{"compound": "β-InSe", "system": "sheet, layer count 3", "measured": "InSe (layered, R3m): electron affinity = 4.45 eV (few layers)", "method": "LDA", "electron affinity [eV]": 5.09}
{"compound": "InGaS2Te", "space_group": "#44", "system": "(0 1 0) slab, thickness t = 15.0 Å", "method": "HSE06", "E_vac − E_VBM [eV]": 5.73}
{"compound": "ReSTe", "space_group": "#216", "system": "(1 1 0) slab, thickness t = 8.8 Å", "method": "LAK", "work function φ [eV]": 4.75}
{"compound": "ZrCuSiAs", "space_group": "#129", "system": "(1 0 0) slab, thickness t = 3.6 Å", "method": "RPBE", "work function φ [eV]": 4.51}
{"compound": "Tl2As2SnS6", "space_group": "#147", "system": "neutral thallium-site vacancy (V_Tl), 33-atom simulation cell", "method": "r²SCAN", "total magnetization of the cell [μB]": 1, "largest atomic spin magnetic moment [μB]": 0.060}
{"compound": "Ge2Si", "space_group": "C2/m", "system": "(100) surface, 6.0 Å film, hydrogen-capped", "method": "HSE06@PBE", "calculated energy gap [eV]": 2.11}
{"compound": "Al5InP6", "space_group": "#8", "method": "PBEsol", "lattice parameter a [Å]": 6.781, "b-axis length [Å]": 11.75, "unit-cell edge length c [Å]": 6.781, "ρ_calc [g/cc]": 2.840, "avg. NN distance r_NN [Å]": 2.378, "conventional unit cell angle β [degrees]": 109.4}
{"compound": "MgZn5O6", "space_group": "P31m", "system": "(10-10) surface, 4.9 Å film", "method": "MACE-MPA-0 (machine-learned potential)", "surface energy σ [J/m2]": 0.96}
{"compound": "Bi2O2ClBr", "space_group": "P21/m", "system": "sheet, 2 layers", "method": "PBE+D3(BJ)", "electron affinity [eV]": 4.82}
{"compound": "InGaN2", "space_group": "P3m1", "system": "(11-20) surface, 8.4 Å film", "measured": "In0.5Ga0.5N (alloy, wurtzite, P63mc): band gap = 1.75 eV (film, 295 K, optical absorption)", "method": "PBE+D3(BJ)", "calculated minimum direct band gap [eV]": 0.839}
{"compound": "HfNbCN", "space_group": "#160", "system": "titanium atom occupying a niobium lattice site (Ti_Nb), site fraction 1/7", "method": "SevenNet-l3i5 (machine-learned potential)", "energy of substitution [eV]": -1.17}
{"compound": "Ni3Fe", "system": "(111) film, thickness of about 8 Å, with substitution of the outermost Ni by Co", "method": "r²SCAN", "calculated energy gap [eV]": 0.00}
{"compound": "CoCuSi2", "space_group": "#31", "system": "(0 1 0) slab, thickness t = 5.2 Å", "method": "PBE", "work function φ [eV]": 4.65}
{"compound": "BaBiO2Cl", "space_group": "#63", "system": "(1 0 0) slab, thickness t = 11.6 Å", "method": "LDA", "electron affinity [eV]": 4.43}
{"compound": "BiSbTe3", "space_group": "#12", "method": "LDA", "electronic DOS in a window of about ±0.4 eV centered on the Fermi energy [states/eV per atom]": 0.235}
{"compound": "Pb2O3", "space_group": "#63", "system": "(0 1 0) slab, thickness t = 11.1 Å", "method": "vdW-DF2", "electron affinity [eV]": 4.18}